DFT results

Calculations on YWO4 (-111) (P-1) with DFT (r2SCAN) yield an E_surf of 0.73 J m-2.
With DFT (r2SCAN), we obtain for SrBi7V8O32 (P1) (no spin) a volume of 13.4 Å^3/atom.
With r²SCAN+rVV10, we obtain for K2MoTeF12 (P1) a mass per unit volume of 3.76 g cm⁻³, an E_hull (compound itself excluded from the hull) of 2 meV atom⁻¹ and an E_coh of 4.06 eV atom⁻¹.
With DFT-PBEsol, we obtain for Ti5SiSb3 (P63/mcm) a bulk modulus of 129 GPa.
Calculations on Bi2Mn(TeO6)(SeO4)2 (P-31c) with r²SCAN+rVV10 yield a maximum atomic magnetic moment μ_max of 2.49 μB, a net magnetization of 0.00 T and a min(E_non-FM) − EFM of -6 meV per magnetic atom.
With DFT (r2SCAN), we obtain for Ca2PbSnSi2O10 (P-1) a bulk modulus of 120 GPa.
Calculations on NaAgAl2F8 (P21/m) with DFT (r2SCAN) yield a G of 37 GPa and a modulus of elasticity of 93 GPa.
With DFT (r2SCAN), we obtain for Rb3Bi7O9Te3 (P63) a G of 9 GPa and a modulus of elasticity of 23 GPa.
With DFT (r2SCAN), we obtain for Mg8Rh3IrCu12 (02-21) (R-3m) (remark: on (02−21), C next to Mg and Rh, H to Cu and Rh) an EFS(CH4 dissociation, adjacent fragments, r²SCAN) of 0.29 eV.
Calculations on Lu3Y3MoAs2 (P-62m) with DFT-PBEsol yield a ΔHf of -0.68 eV atom⁻¹.
With hybrid DFT (HSE06), we obtain for pyrite-type SnO2 (Pa-3) a volume of 11.0 Å^3/atom. Experimentally, SnO2 (P42/mnm) has a volume of 11.92 Å³/atom (diffraction).
With hybrid DFT (HSE06), we obtain for PbTe23S12O84 (P1) a calculated VBM–CBM gap of 2.73 eV.
Calculations on Si15C16P (Pm) with r²SCANh yield a mass per unit volume of 3.27 g cm⁻³ and an E_hull (compound itself excluded from the hull) of 74 meV atom⁻¹.
With DFT (r2SCAN), we obtain for Zr2InN (10-11) (P63/mmc) a work function φ of 3.81 eV.
Calculations on TaWAu (P4/nmm) with DFT-PBEsol yield a ΔHf of -0.06 eV atom⁻¹.
Calculations on the (10-12) surface of BaPt (P63/mmc) with r²SCAN+rVV10 yield an E_surf of 0.87 J m-2.